Computed values

* alpha-quartz GeO2 (P3121), Cd substituting for Ge, 11.1% Cd: r2SCAN unit-cell edge length c 5.633 Å, ⟨dNN⟩ (dopant site, 4-fold coordination) 2.123 Å, per-atom volume change ΔV/V0 3.917 %
* PdAgTl2Cl6 (I4/m, No. 87), point defect In_Tl, site fraction 1/6: PBEsol substitution energy 0.5 eV
* Zr2Si (I4/mcm): r2SCAN near-Fermi-level density of states (DOS, window half-width ≈ 0.4 eV) 0.528 states/eV per atom
* MgHgZnTe3(010) surface (Cm, No. 8), 8.9 Å slab: HSEsol ionization energy 5.9 eV
* beta-Nb2C, point defect B_C (site 2 of 2), site fraction 1/9: MACE-MPA-0 (machine-learned potential) substitution energy 0.6 eV
* Ti2Ta2Zn(100) surface (Fmmm, No. 69), 6.9 Å slab: HSE06 (remark: doubtful: it includes the strain energy of another functional's geometry) surface formation energy 2.2 J/m^2
* Hf2SSe3 (P21/m, No. 11), atomically thin sheet, 1L: LDA computed band-gap energy 0.6 eV [experiment: bulk Hf2SSe3 (alloy, P-3m1): band gap 1.35 eV (300 K, optical absorption edge)]
* TiW2Mo4Al (R-3m), neutral Al-on-Ti antisite, 32-atom cell: r2SCAN near-Fermi-level density of states (DOS, window half-width ≈ 0.4 eV) 0.804 states/eV per atom
* LaScP (I4/mmm, No. 139), point defect Mg_Sc, site fraction 1/10: r2SCAN+SOC (remark: doubtful: it includes the strain energy of another functional's geometry) substitution energy 0.2 eV
* BaYSe2F (P4/mmm, No. 123), neutral point defect O_i, 30-atom supercell, elemental reference states: MACE-MPA-0 (machine-learned potential) defect formation enthalpy ΔHf -2.3 eV
* GeP (R-3m, No. 166), atomically thin sheet, 3 ML: r2SCAN+D3(BJ) E_vac − E_CBM 4.7 eV
* MgCdZn8Te10 (P1, No. 1), neutral point defect H_i, 40-atom supercell, elemental reference states: TM (remark: doubtful: it includes the strain energy of another functional's geometry) defect formation enthalpy ΔHf 1.9 eV
* AmI2 (P21/c): PBEsol+U magnetic moment per atom 2.3 Bohr magnetons per atom
* Mo3Al2C (P4132): HISS near-Fermi-level density of states (DOS, window half-width ≈ 0.4 eV) 0.448 states/eV per atom
* PbZrO3 (Imma, No. 74), point defect Ga_Pb, site fraction 1/8: BEEF-vdW computed maximum bandgap in the neighbourhood of the Fermi energy 1.296 eV, computed gap between the highest occupied and lowest unoccupied levels 0.593 eV
* Pd7In(100) surface (I4/mmm, No. 139), 7.8 Å slab: r2SCAN mean nearest-neighbour (NN) spacing 2.746 Å, film thickness (nucleus to nucleus) 6.048 Å, shortest interatomic distance 2.723 Å
* H2Cu3O2F4 (P21/c, No. 14), neutral point defect V_O, periodic cell with 44 atoms: r2SCAN (remark: not the ground state) max. displacement of host atoms 1.526 Å
* Hf6ZrN7 (C2/m, No. 12): AM05 near-Fermi-level density of states (DOS, window half-width ≈ 0.4 eV) 0.311 states/eV per atom
* Li2IrSi3 (P63/mmc, No. 194): r2SCAN near-Fermi-level density of states (DOS, window half-width ≈ 0.4 eV) 0.274 states/eV per atom
* SrMg2F6 (P-31m, No. 162): PBEsol formation energy per atom -3.6 eV/atom
* Zr2Ti3N5 (Immm, No. 71), neutral point defect B_i, 50-atom supercell, elemental reference states: r2SCAN defect formation enthalpy ΔHf 3.8 eV
* PdCuAl2 (P4/mmm, No. 123), neutral point defect Cu_Pd, 32-atom supercell, elemental reference states: r2SCAN defect formation enthalpy ΔHf 1.5 eV
* Y2Pt2Bi(100) surface (P4/mbm, No. 127), 15.8 Å slab: HSE03+SOC computed band-gap energy 0.0 eV
* Fe3AlGe, film, in (10-11) orientation,, roughly 8 angstroms thick, using the ordered phase's crystallographic axes: HSE06 (remark: doubtful) work function Φ 4.3 eV